First-principles data

monoclinic IrK2Br2F4 in C2/m by r²SCAN → ΔEf -1.96 eV per atom
orthorhombic LiNiRuO4 (lithium nickel ruthenium oxide) in Imma by r2SCAN+U → ΔEf -1.46 eV per atom
U2B2N in P-6m2 by r²SCAN → ΔEf -0.79 eV per atom
Ni5Si2Te8 in R-3m by r2SCAN+rVV10 → ΔEf -0.25 eV per atom
cubic ErMgRuH6 (erbium magnesium ruthenium hydride) in F-43m by r²SCAN → ΔEf -0.48 eV per atom
CaYCrO4 in Cmc21 by r2SCAN+U → ΔEf -3.19 eV per atom
rhombohedral ZrY2C2Cl2 in R-3m by GGA-PBE → ΔEf -1.30 eV per atom
orthorhombic cesium vanadium trioxide in Pbcm by r²SCAN → ΔEf -2.56 eV per atom
KAg(CN)2 in R-3 by r²SCAN → ΔEf -0.05 eV per atom; vs measured: KAg(CN)2 (P-31c): formation enthalpy = -16.3 kJ/mol (298.15 K)
Ti2Al3B4 in P3m1 by r²SCAN → ΔEf -0.64 eV per atom
tetragonal Na2MgSi (sodium magnesium silicide) in P4/nmm by r²SCAN → ΔEf -0.06 eV per atom
monoclinic LiMoF4 (lithium molybdenum fluoride) in C2/m by r²SCAN → ΔEf -2.78 eV per atom
tetragonal cadmium(II) telluride in P42/mnm by r2SCAN+rVV10 → ΔEf -0.46 eV per atom; vs measured: CdTe (ZnS type, F-43m): formation enthalpy = -24.33 kcal/mol, or -0.5275 eV/atom (298 K)
Hg3CrO2F6 in R-3m by r2SCAN+U+rVV10 → ΔEf -1.75 eV per atom
Mg3GaBN4 in P2/m by GGA-PBE → ΔEf -0.77 eV per atom
monoclinic NiW2Cl8 (nickel tungsten chloride) in C2/m by r2SCAN+U+rVV10 → ΔEf -1.02 eV per atom
Lu4O5S in P2/m by GGA-PBE → ΔEf -3.24 eV per atom
tetragonal Cu5O8 (copper oxide) in I-4m2 by r²SCAN → ΔEf -0.43 eV per atom
FePd3 in Pmmn by r²SCAN → ΔEf -0.15 eV per atom; vs measured: FePd3 (Pm-3m): formation enthalpy = -63.99 kJ/mol (high-temperature direct synthesis calorimetry)
cubic intermetallic Rh3AgZn4 in Im-3m by r²SCAN → ΔEf -0.40 eV per atom
CeAl8 in I4/mmm by r²SCAN → ΔEf -0.14 eV per atom
LiIrB in Fddd by GGA-PBE → ΔEf -0.52 eV per atom
Mg2ZnNi3O6 in C2/m by r²SCAN → ΔEf -1.83 eV per atom
tetragonal intermetallic Mn2FeCo2 in I4/mmm by r²SCAN → ΔEf -0.21 eV per atom